formula, symmetry, system, functional, remark, result, lab value
LaTaN2O, Pmc21, -, HSE06, -, softest optical mode frequency at q = 0 (negative if unstable) 67.35 cm^-1, -
1T-NbTe2, P-3m1, -0.5% uniaxial strain along [1-100], rev-vdW-DF2, -, softest optical mode frequency at q = 0 (negative if unstable) 106.1 cm^-1, -
tetragonal TiIrNiZn, I4̄m2, -, r2SCAN, -, atomic volume 13.3 Å³/atom, -
cubic La₃CoSn, Pm3̄m, ε_biax = -0.8% in the (111) plane, LDA, -, atomic volume 27.8 Å³/atom, -
perovskite YGaO3, Pnma, -, LDA, -, electron band mass 0.47 m_0, -
tetragonal AgCu₂PSe₄, I4̄2m, -, PET-MAD-S 1.6+D3(BJ) (machine-learned potential), without LO-TO splitting, maximum zone-center phonon frequency (no LO-TO splitting) 364 cm^-1, -
hexagonal Ca₃Al₄Zn₂, P6̄2m, -, SCAN+rVV10, -, atomic volume 21.4 Å³/atom, -
tetragonal YCuGa₅, P4/mmm, -, HSE06, -, "near-Fermi-level density of states (DOS, window half-width ≈ 0.2 eV) 0.309 states/eV per atom", -
orthorhombic ordered Lu₂Se₁.₅S₁.₅, Pmc2₁, -, PET-OMat-S (machine-learned potential), without LO-TO splitting, maximum zone-center phonon frequency (no LO-TO splitting) 310 cm^-1, -
monoclinic K₂LuGaO₄, P2/m, -, AM05, -, "relative permittivity εr (electronic contribution, averaged over directions) 3.837; zero-frequency electronic refractive index (directional average) 1.959", -
LiYSTe, P3m1, -, r2SCAN, without LO-TO splitting, maximum zone-center phonon frequency (no LO-TO splitting) 377 cm^-1, -
monoclinic Sr₆S₅Se, C2/m, -, PBEsol, -, ε(0) 11.6, -
TaWS2Se2, P3m1, +3% biaxial strain in the (0001) plane, rVV10, -, calculated electronic band gap 0.00 eV, -
Ba3Ti2Se6, I4/mmm, -, PBEsol, doubtful, net magnetization 0.05 Bohr magnetons per atom, -
hexagonal In₃AsO₄, P6₃, -, SevenNet-0 (machine-learned potential), -, elastic stiffness constant C44 10.57 GPa; Poisson's ratio (Hill) 0.272; polycrystalline longitudinal sound velocity 2.393 km/s; transverse wave speed cT in a polycrystalline solid 1.339 km/s; elastic Debye temperature θD 159.1 K, -
tetragonal Hf₂PdSb₃, P4̄m2, -, HISS, -, atomic volume 21.9 Å³/atom, -
monoclinic Ba₅SnS₆, C2/m, -, PBEsol, -, "relative permittivity εr (electronic contribution, averaged over directions) 5.916; zero-frequency electronic refractive index (directional average) 2.432", -
tetragonal RuAl, P4₂/mmc, -, PBEsol, -, atomic volume 13.9 Å³/atom, RuAl (Pm-3m): volume 13.39 Å³/atom (diffraction)
rhombohedral LuScB₂O₆, R3̄, uniaxial strain ε = +0.5% along [0001], r2SCAN, -, E_strained − E_unstrained 0.117 meV/atom; σ_uniaxial (tensile > 0) 0.705 GPa, -
tetragonal Mg₂AuAg, I4̄m2, -, HSE06, -, calculated electronic band gap 0.00 eV, -
HfZrAl4, F-43m, -, PET-MAD-S 1.6 (machine-learned potential), -, atomic volume 17.2 Å³/atom, -
monoclinic Hf₂SnSSe₅, Cm, uniaxial strain ε = +2% along [010], rVV10, -, atomic volume 26.1 Å³/atom, -
tetragonal AgNi₇, P4/mmm, fixed AgCu₇ cell, HSE12s, -, calculated electronic band gap 0.00 eV, -
orthorhombic Zr₂S, Cmcm, -, MS1, -, "near-Fermi-level density of states (DOS, window half-width ≈ 0.4 eV) 0.479 states/eV per atom", -